With DFT (r2SCAN), we obtain for Mo2 W1 [P3̄m1, #164] (at the lattice parameters of NbMo₂) (remark: doubtful) a mean carrier speed at the Fermi energy of 7.755 10⁵ m/s.

Calculations on spinel Ge₃N₄ with HSE06@PBE yield a calculated bandgap energy of 3.3 eV.

Calculations on Cd1 O2 Zn1 [P4/mmm, #123] with DFT (LDA) (remark: doubtful: it includes the strain energy of another functional's geometry) yield an E_f of -1.1 eV atom⁻¹.

Calculations on Li2 Zn1 [P6/mmm, #191] with DFT (PBEsol) yield a density ρ of 2.973 g cm⁻³, an average nearest-neighbor distance of 2.567 Å, a length of lattice vector a of 4.463 Å, a lattice constant c of 2.567 Å and an average distance from the Zn site to its 14 nearest neighbors of 2.834 Å.

With DFT (PBEsol), we obtain for B2 Mo1 [P6₃/mmc, #194] (uniaxial strain ε = +2.25% along [11̄00]) a density of states within about 0.4 eV of the Fermi energy of 0.279 states/eV per atom, an E_strained − E_unstrained of 7.193 meV atom⁻¹ and a uniaxial stress (tension positive) of 11.54 GPa.

Calculations on C4 Ge2 Si5 Sn1 [P3m1, #156] ((101̄0) biaxial strain, ε = +1%) with DFT (r2SCAN) yield an average volume per atom of 15 Å³ per atom.

With WC, we obtain for Ag3 In1 [Cmmm, #65] a calculated bandgap energy of 0.0 eV.

Calculations on cubic CdTe [F4̄3m, #216] ((111) biaxial strain, ε = +3%) with DFT (PBE) (remark: without LO-TO splitting) yield a maximum zone-center phonon frequency (no LO-TO splitting) of 128 1/cm. Experiment gives unstrained CdTe (F-43m) a highest zone-centre phonon of 141 cm⁻¹ (Raman scattering).